ZnCdIn4Se8 [C2] by PET-OMat-S+D3(BJ) (machine-learned potential) => Voigt–Reuss–Hill shear modulus 16.67 GPa, Young's modulus E in the Hill approximation 42.89 GPa, ν (Hill average) 0.286, isotropic aggregate V_P 3.196 km s⁻¹, v_t (polycrystal) 1.749 km s⁻¹, θ_D^el 192.1 K
CdCl2-type NiCl2 by rev-vdW-DF2 => atomic volume 19.4 A^3/atom; vs observed: volume = 20.31 Å³/atom (diffraction)